First-principles data

[DFT (PBEsol)] ordered Rb1.5K0.5HgPb in Pm, monoclinic: cell volume per atom = 40.5 Å^3/atom
[PET-OMAD-S (machine-learned potential)] AgF6Hf in P4/mmm, tetragonal, P4/mmm-type order, 67% pairs of dissimilar atoms: cell volume per atom = 18.4 Å^3/atom
[hybrid DFT (HSE06)] Sc5AgS8 in F-43m, -0.5% biaxial strain in the (111) plane: cell volume per atom = 22.0 Å^3/atom
[GFN1-xTB (tight binding)] AgCuCl6 in R-3, at 1.5 GPa: cell volume per atom = 21.4 Å^3/atom
[DFT (PBEsol)] Ag2CuGa2 in C2/m: cell volume per atom = 15.3 Å^3/atom
[PET-OMat-S (machine-learned potential)] Ag5Al2 in I4/mmm, tetragonal, pressure: 7.5 GPa: cell volume per atom = 15.9 Å^3/atom
[rev-vdW-DF2] ordered SiS1.5Se0.5 in P-1, triclinic, P-1-type order, 0% pairs of dissimilar atoms: cell volume per atom = 25.0 Å^3/atom
[DFT (r2SCAN)] AuCo2Sn in P4/mmm, tetragonal, under biaxial strain of +2% in the (100) plane (remark: doubtful): cell volume per atom = 15.4 Å^3/atom
[BEEF-vdW] stolzite (O4PbW): cell volume per atom = 16.0 Å^3/atom; vs experimental value: volume 14.91 Å³/atom (diffraction)
[PET-MAD-S 1.6+D3(BJ) (machine-learned potential)] F6Mo in P-31m, trigonal: cell volume per atom = 13.6 Å^3/atom; vs experimental value: F6Mo (Pnma): volume 14.16 Å³/atom (diffraction)
[DFT (r2SCAN)] HgK2Se4Ti in I-42m, tetragonal: cell volume per atom = 27.8 Å^3/atom
[BEEF-vdW] Te5V in Cmcm, orthorhombic: cell volume per atom = 33.7 Å^3/atom
[DFT (PBEsol)] W4Fe5Ge in P4/mmm: cell volume per atom = 12.9 Å^3/atom
[PET-OMAD-S (machine-learned potential)] Ge3Ti4V in I4/mcm, tetragonal, ε_[110] = +2.4%, uniaxial: cell volume per atom = 15.2 Å^3/atom
[DFT (r2SCAN)] O8P2TiZn in C2/m, monoclinic: cell volume per atom = 11.3 Å^3/atom
[DFT (r2SCAN)] Al5NiPt4 in P3m1, trigonal: cell volume per atom = 14.7 Å^3/atom